At the r2SCAN+D3(BJ) level, a Ta-on-vanadium substitution (Ta(V)) in VSe [Cmcm] (1 of 16 replaced) shows a net spin moment of the cell of 0.000 μB and a largest spin moment on one atom of 2.544 μB.

According to WC, BaLaTi2N5 [P4/mmm] has a density of states within about 0.4 eV of the Fermi level of 0.499 states/eV per atom.

According to LDA, the (100) surface of CoGaGe [P4/nmm] (5.9 Å thick film) (remark: doubtful) has a net magnetic moment of 0.00 μB/atom.

According to PBEsol, FeSi₂ [P4/mmm] has a volume of 12.3 Å³/atom. Experimentally, it has a volume of 12.47 Å³/atom (diffraction).

According to r2SCAN+SOC, a Ga-on-Zn substitution (Ga(Zn)) in Mg₄NiZn [Fmmm] (1 of 4 replaced) (remark: doubtful: it includes the strain energy of another functional's geometry) has a substitution energy of -0.27 eV.

At the LDA level, the (100) surface of NbPd4 [I4/m] (9.4 Å film) shows a density of states within about 0.2 eV of the Fermi level of 0.691 states/eV per atom.

At the PBEsol level, a neutral In-on-Pt antisite (In(Pt)) (next to 6 Ce and 3 In) in CePtIn [P6̄2m] (relative to the pure elements, supercell of 27 atoms) shows a formation energy of 2.10 eV.

According to r²SCAN, the (111) surface of Y₆Al₂N [Fm3̄m] (5.5 Å thick film) has a surface energy of 1.10 J/m2.

At the r2SCAN+D3(BJ) level, Ta2S [P4/nmm] shows a lattice constant a of 3.307 Å, a lattice constant c of 9.184 Å, a density of 13.03 g/cm³, a mean distance to the nearest neighbour of 2.578 Å and a mean distance from S to its 5 nearest neighbours of 2.558 Å.

At the r2SCAN+D3(BJ) level, a Se-on-Te substitution (Se(Te)) (6-fold site) in Bi₃Te₂S [P3̄m1] (with 25% selenium) (remark: doubtful) shows a lattice constant c of 23.77 Å.

At the r2SCAN+rVV10 level, Zr₃TiCo₂Ni₂Ge₄ [Pm] shows a density of states within about 0.4 eV of the Fermi level of 0.630 states/eV per atom and an energy of mixing from Zr2CoNiGe2 and Ti2CoNiGe2 in the Pmc21 structure of 6.934 meV/atom.

According to r²SCAN, AlInGa₂PSb₃ [Pm] has a density of 4.984 g/cm³, a mean distance to the nearest neighbour of 2.547 Å, a lattice constant a of 7.448 Å, a lattice constant b of 4.294 Å, a lattice constant c of 7.485 Å and a β of the conventional cell of 109.5 °.

According to PBEsol+U, SrCuO₆I [P312] has a largest spin moment on one atom of 0.905 μB.

At the r²SCAN level, Pd2Te3 [R-3c] shows a density of states within about 0.2 eV of the Fermi level of 0.480 states/eV per atom.

According to LDA, a neutral Zr-on-Ga antisite in Zr4CoGa [P4/mcc] (24-atom cell, from the pure elements) (remark: doubtful: it includes the strain energy of another functional's geometry) has a formation energy of 1.46 eV.

According to vdW-DF2, Ru₃Co₄Ge₂Si₂ [P3m1] has a density of states within about 0.4 eV of the Fermi level of 1.038 states/eV per atom, a spin polarisation near the Fermi level of -13.56 % and a largest spin moment on one atom of 1.129 μB.

According to HSE06, BaCuBSe₃ [C2/m] has a calculated band gap of 1.78 eV.

According to PBEsol, the (100) surface of K₃F₂Br [Immm] (6.4 Å thick film) has a surface energy of 0.30 J/m2.

According to SCAN, neutral H in an interstitial position (Hᵢ) in SrPbTeO₆ [P312] (relative to the pure elements, supercell of 27 atoms) (remark: doubtful: it includes the strain energy of another functional's geometry) has a formation energy of -0.15 eV.

According to HSE06, the (100) surface of LiMgBN₂ [I4̄m2] (7.6 Å thick film) has an electron affinity of 1.91 eV.

According to HSE06, the (100) surface of Co₃Ga₂Ge₂ [Immm] (5.8 Å thick film) (remark: doubtful: it includes the strain energy of another functional's geometry) has a surface energy of 1.49 J/m2.

At the vdW-DF3-opt2 level, the neutral Ag vacancy (V(Ag)) (site 2 of 5) in Ag₅Al₇ [Pm] (supercell size: 24 atoms, chemical potential limit: Al-rich) (remark: doubtful: it includes the strain energy of another functional's geometry) shows a formation energy of 0.49 eV.

At the MVS level, the (010) surface of MgAg₅Ga₆ [C2/m] (13.2 Å thick film) shows a density of states within about 0.2 eV of the Fermi level of 0.334 states/eV per atom.

At the r2SCAN+rVV10 level, the (110) surface of MnAl [Pm3̄m] (10.3 Å thick film) shows a work function of 4.53 eV.

At the PBEsol level, the (001) surface of CaNi4Ge6 [I-42m] (8.7 Å film) shows a work function of 4.53 eV.

At the BEEF-vdW level, Sc₅SbSe₄ [Immm] shows a calculated band gap of 0.00 eV.

At the LDA level, the (100) surface of HfNb₂Si₂ [P4/mbm] (10.2 Å thick film) shows a work function of 4.37 eV.

At the rVV10 level, a Fe-on-Ta substitution (Fe(Ta)) (site 2 of 2) in 4Hb-TaSe₂ [P6₃/mmc] (1 of 12 replaced) shows a substitution energy of 1.42 eV.

At the HSE06 level, an Ag-on-Au substitution (Ag(Au)) in K₃NaAu₂Bi₂ [Pm] (1 of 8 replaced) shows a calculated widest gap near the Fermi level of 1.053 eV and a calculated gap between filled and empty levels of 1.053 eV.

At the HISS level, the (101) surface of Ba₄AgIn [P4/mmm] (7.9 Å thick film) shows a density of states within about 0.2 eV of the Fermi level of 0.771 states/eV per atom.

According to PBEsol, an In-on-Cd substitution (In(Cd)) in CsMg₂Cd₂As₃ [Pmmm] (1 of 8 replaced) (remark: doubtful) has a substitution energy of 0.50 eV.

According to PBEsol, Ta3V2C5 [I4/mmm] has a formation energy of -0.57 eV/atom.